Calculated properties

formula  symmetry  case  functional  remark  result  measured
BiMn2O5  Pbam, No. 55  -  MS2  -  elastic constant C33 293 GPa; elastic constant C44 83.9 GPa; elastic constant C66 71.5 GPa  -
alpha′-NaV2O5  -  geometry optimized at the r²SCAN+U level  r2SCAN+U with independent particles and HSE06's gap  at long wavelengths  refractive index 2.48; birefringence 0.996  -
weissbergite (TlSbS2)  P-1  -  r2SCAN+rVV10, corrected for spin-orbit coupling  -  energy of formation -0.4 eV per atom  -
filled skutterudite PrRu4P12  -  -  RPBE  4f moments left out  net moment 0.0 μB per atom  -
C15 NbCo2  Fd-3m  -  r2SCAN+D3  -  net moment 1.1 μB per atom  -
rutile titanium(IV) oxide  -  -  r2SCANh  -  calculated least direct gap 3.10 eV  smallest direct gap = 3.2 eV (rutile)
titanium(III) oxybromide (TiOBr)  Pmmn, No. 59  r2SCAN+U+rVV10 relaxed structure  PBE0  -  calculated least direct gap 3.11 eV  band gap = 1.65 eV
orthorhombic CsPbBr3  Pnma  -  HSE06, corrected for spin-orbit coupling  -  energy of formation -1.4 eV per atom  -
niobium(V) bromide (NbBr5)  P-1, No. 2  structure relaxed with r2SCAN+rVV10  HISS  -  calculated band gap 2.8 eV  NbBr5 (phase not stated): band gap = 2.0 eV
B1 lithium chloride  -  -  PBE  -  lattice constant a 5.150 Å  a = 5.14 Å (NaCl structure, 298 K)
gadolinium hexaboride (GdB6)  Pm-3m, No. 221  -  r2SCAN+D3  -  volume 10 Å³ per atom  volume = 9.93 Å³/atom (diffraction)
MnGa4  Im-3m, No. 229  -  HSEsol  -  lattice constant a 5.576 Å  a = 5.596 Å (cubic PtHg4 type, 300 K, powder X-ray diffraction)